DFT-HSE06 gives KOH (P21/c) a static dielectric constant κ of 8.6.

DFT-r2SCAN predicts that monoclinic CaPO₃ (C2/m, #12) has a static dielectric constant κ of 7.4.

r²SCAN+rVV10 predicts that orthorhombic KBePO₄ (potassium beryllium phosphate) (Pna2₁, #33) has a static dielectric constant κ of 6.2.

DFT-r2SCAN gives trigonal Na₃SbAs₂F₁₈ (P312, #149) a static dielectric constant κ of 3.9.

DFT-r2SCAN predicts that orthorhombic Zr₂CeO₆ (Pca2₁, #29) has a static dielectric constant κ of 30.1.

r²SCAN+rVV10 gives triclinic SnGa₂SiS₆ (P1, #1) a static dielectric constant κ of 11.1.

DFT-r2SCAN gives orthorhombic SbAsO₄ (Pnma, #62) a static dielectric constant κ of 17.2.

r²SCAN+rVV10 gives tetragonal KICl₄ (potassium tetrachloroiodate) (I4/mcm, #140) a static dielectric constant κ of 6.8.

DFT-r2SCAN gives orthorhombic LiNaBr₂ (Pmc2₁, #26) a static dielectric constant κ of 4.3.

DFT-r2SCAN gives monoclinic Cd(SeCN)₂ (cadmium selenocyanate) (P2₁/c, #14) a static dielectric constant κ of 15.1.

r²SCAN+rVV10 gives orthorhombic Pa₃LiS₈ (Amm2, #38) a static dielectric constant κ of 31.7.

In the lab, BaF2 (Fm-3m) shows a static permittivity of 7.33 (fluorite, single crystal, at 1 MHz). r²SCAN+rVV10 gives cubic BaF2 (Fm-3m) a static dielectric constant κ of 7.4.

DFT-r2SCAN predicts that Ca2ScNbO6 (R3) has a static dielectric constant κ of 26.5.

DFT-r2SCAN predicts that tetragonal Ta₃Li₄Na₅S₁₂ (I4̄2m, #121) has a static dielectric constant κ of 6.6.

r²SCAN+rVV10 predicts that tetragonal CdTl₂GeTe₄ (I4̄2m, #121) has a static dielectric constant κ of 26.2.

r²SCAN+rVV10 gives tetragonal AlAg₂BSe₄ (I4̄, #82) a static dielectric constant κ of 9.4.

DFT-r2SCAN predicts that tetragonal Cu₂NaSbS₄ (I4̄2m, #121) has a static dielectric constant κ of 11.4.

r²SCAN+rVV10 gives monoclinic LiScC₂N₄ (P2/m, #10) a static dielectric constant κ of 14.9.

r²SCAN+rVV10 gives orthorhombic AuRbP (Cmce, #64) a static dielectric constant κ of 9.3.

As measured, CuInS2 (I-42d) has a static permittivity of 10.2 (4.2 K, exciton series in photoluminescence). DFT-r2SCAN gives chalcopyrite CuInS2 (I-42d) a static dielectric constant κ of 12.1.

DFT-r2SCAN predicts that Bi2ScInO6 (R3) has a static dielectric constant κ of 34.0.

r²SCAN+rVV10 predicts that rhombohedral Pb₂BrCl₃ (R3m, #160) has a static dielectric constant κ of 28.9.

r²SCAN+rVV10 gives tetragonal LiRbSe (P4/nmm, #129) a static dielectric constant κ of 7.6.

r²SCAN+rVV10 predicts that triclinic LiUO₅B (P1̄, #2) has a static dielectric constant κ of 9.1.

DFT-r2SCAN predicts that tetragonal TiGeO₄ (I4₁md, #109) has a static dielectric constant κ of 140.4.

DFT-HSE06 predicts that Li3ClF6 (Cm) has a static dielectric constant κ of 13.1.

r²SCAN+rVV10 predicts that orthorhombic ZnYCsTe₃ (Cmcm, #63) has a static dielectric constant κ of 11.2.

r²SCAN+rVV10 gives trigonal SnB₂O₃F₂ (P3, #143) a static dielectric constant κ of 14.1.

When PbF2 (fluorite, Fm-3m) is measured, the static permittivity is 29 (single crystal, 298 K). DFT-r2SCAN predicts that alpha-lead fluoride (Pnma, #62) has a static dielectric constant κ of 40.0.

r²SCAN+rVV10 predicts that hexagonal Zr₂Br₃Cl₃ (P6̄2m, #189) has a static dielectric constant κ of 10.6.

DFT-HSE06 predicts that monoclinic MoCa₃O₆ (P2₁/c, #14) has a static dielectric constant κ of 34.2.

DFT-PBEsol predicts that ScAlO3 (R3c) has a static dielectric constant κ of 15.5.